DFT results

formula  symmetry  system  functional  remark  result  lab value
copper indium sulfide CuInS2  R3m  -  DFT (PBEsol)  without LO-TO splitting  highest phonon wavenumber at q = 0 (without LO–TO splitting) 332 cm-1  CuInS2 (I-42d): highest zone-centre phonon 328 cm⁻¹ (infrared spectroscopy)
GaAl2As2Sb  Imm2  +1.2% biaxial strain in the (010) plane  DFT-LDA  -  calculated lowest direct band-gap energy E_dir 1.054 eV  -
InAl3P3N  P3m1  -  MACE-MPA-0 (machine-learned potential)  without LO-TO splitting  highest phonon wavenumber at q = 0 (without LO–TO splitting) 668 cm-1  -
intermetallic HfNbRh6  P4/mmm  -  r2SCAN meta-GGA  -  mean density of states in a window of roughly ±0.2 eV centred on E_F 0.601 states/eV per atom  -
intermetallic Rh2In3  P-3m1  16 GPa  r2SCAN+rVV10  -  calculated VBM–CBM gap 0.0 eV  -
HgCd3STe3  R3m  -  HSE06 hybrid DFT  -  volume per atom 33 A^3/atom  -
intermetallic BaScAl  P4/nmm  -  HSE06 hybrid DFT  -  C33 42.73 GPa; C44 14.66 GPa; polycrystalline Poisson's ratio ν (Hill average) 0.242; polycrystalline longitudinal sound velocity 4.046 km/s; transverse wave speed c_T in a polycrystalline solid 2.361 km/s; elastic Debye temperature θ_D 242.2 K  -
intermetallic TiW2  P-3m1  -  PBEsol+DMFT  -  largest long-lived d-shell local moment in the paramagnetic state 0.193 μ_B; highest instantaneous on-site magnetic moment of the d electrons 1.598 μ_B; mass enhancement m*/m 1.110  -
intermetallic Ru3AgCu2  P4/mmm  -  DFT (PBEsol)  without LO-TO splitting  highest phonon wavenumber at q = 0 (without LO–TO splitting) 254 cm-1  -
Ga3Al3As4Sb2  Cm  -  DFT (PBEsol)  -  E_form -0.2 eV atom⁻¹  -
GdGa3O6  R3  +2.4% uniaxial strain along [0001], other dimensions held  r2SCAN meta-GGA  -  calculated VBM–CBM gap 3.3 eV  -
Ag2ZrP2  P-3m1  -  DFT (PBEsol)  -  lowest q = 0 optical phonon frequency ν_opt (minus sign if imaginary) 99.84 cm-1  -
Ta2AlC  R-3m  -  r2SCAN+D3(BJ)  -  volume per atom 14 A^3/atom  -
vanadium tungsten nitride VWN  P31m  -  DFT (PBEsol)  -  mean density of states in a window of roughly ±0.2 eV centred on E_F 0.720 states/eV per atom; Hill-averaged shear modulus G_H 158.3 GPa; aggregate Young's modulus Y (VRH) 407.8 GPa; C11 533.9 GPa; C12 191.0 GPa; C13 249.3 GPa  -
intermetallic TaAu  Pmma  -  DFT (PBEsol)  -  lowest q = 0 optical phonon frequency ν_opt (minus sign if imaginary) 57.15 cm-1  -
thallium aluminum hydride Tl2AlH5  P4/mmm  -  r2SCAN meta-GGA  -  effective mass of electrons 0.26 m_e  -
Cl  P21/c  at 4.5 GPa  r2SCAN+D3(BJ)  without LO-TO splitting  highest phonon wavenumber at q = 0 (without LO–TO splitting) 468 cm-1  Cl (Cmce) at ambient pressure: highest zone-centre phonon 540 cm⁻¹ (15 K, Raman spectroscopy)
In5As3SO2  Pmm2  -  DFT-LDA  -  E_form -0.5 eV atom⁻¹  -
Mg5S4Se  I4/mmm  -  AM05  -  volume per atom 18 A^3/atom  -
copper indium gallium sulfide Cu2InGaS4  I-4  -0.75% strain applied along the [110] axis  HSE06 hybrid DFT  -  lattice parameter c 10.92 angstrom; ρ 4.528 g/cm³; mean nearest-neighbor separation 2.328 angstrom; shortest In–neighbor distance in the first coordination shell 2.468 angstrom; largest In–ligand distance in the first coordination shell 2.470 angstrom; avg. transverse strain ε_T 0.222 %  -
NaAuS2  P4/mbm  -  PET-MAD-S 1.6+D3(BJ) (machine-learned potential)  without LO-TO splitting  highest phonon wavenumber at q = 0 (without LO–TO splitting) 350 cm-1  -
Se  P3121  -  LDA (VWN)  doubtful: it includes the strain energy of another functional's geometry  relative energy vs. the C2/c polymorph -132.2 meV atom⁻¹  -
WMoAgAl9  P312  -  MACE-MPA-0 (machine-learned potential)  -  C44 74.99 GPa; polycrystalline Poisson's ratio ν (Hill average) 0.284; polycrystalline longitudinal sound velocity 6.384 km/s; transverse wave speed c_T in a polycrystalline solid 3.507 km/s; elastic Debye temperature θ_D 469.3 K  -
chalcopyrite AgInTe2  -  uniaxial strain ∥ [110]: +2.25%, transverse dimensions constant  PBEsol+D3(BJ)  -  strain energy 3.565 meV atom⁻¹; σ_uniaxial (tensile > 0) 1.584 GPa  -
intermetallic HfNb  Fd-3m  -  HSE06 hybrid DFT  -  volume per atom 20 A^3/atom  -
HgCd3Te4  I-42m  -  PET-OMAD-S (machine-learned potential)  -  lowest q = 0 optical phonon frequency ν_opt (minus sign if imaginary) 25.53 cm-1  -
gallium sulfide GaS  R-3m  -  RPA@r2SCAN  -  E_form -0.9 eV atom⁻¹  GaS (P63/mmc): formation enthalpy -50 kcal/mol, or -1.08 eV/atom (298 K)
mercury tantalum oxide HgTa2O6  Imm2  -  r2SCAN+rVV10  -  volume per atom 13 A^3/atom  -
GaPbIO6  P312  -  r2SCAN+rVV10  -  calculated lowest direct band-gap energy E_dir 2.627 eV  -
magnesium aluminum selenide MgAl2Se4  I-42m  -  r2SCAN meta-GGA  without LO-TO splitting  highest phonon wavenumber at q = 0 (without LO–TO splitting) 419 cm-1  -
intermetallic TiAuGa  F-43m  at the lattice parameters of HfAuGa  PBEsol+DMFT  -  calculated VBM–CBM gap 0.5 eV  -
intermetallic HfZrCo2Zn  Imm2  +0.75% strain applied along the [010] axis  r2SCAN meta-GGA  without LO-TO splitting  highest phonon wavenumber at q = 0 (without LO–TO splitting) 253 cm-1  -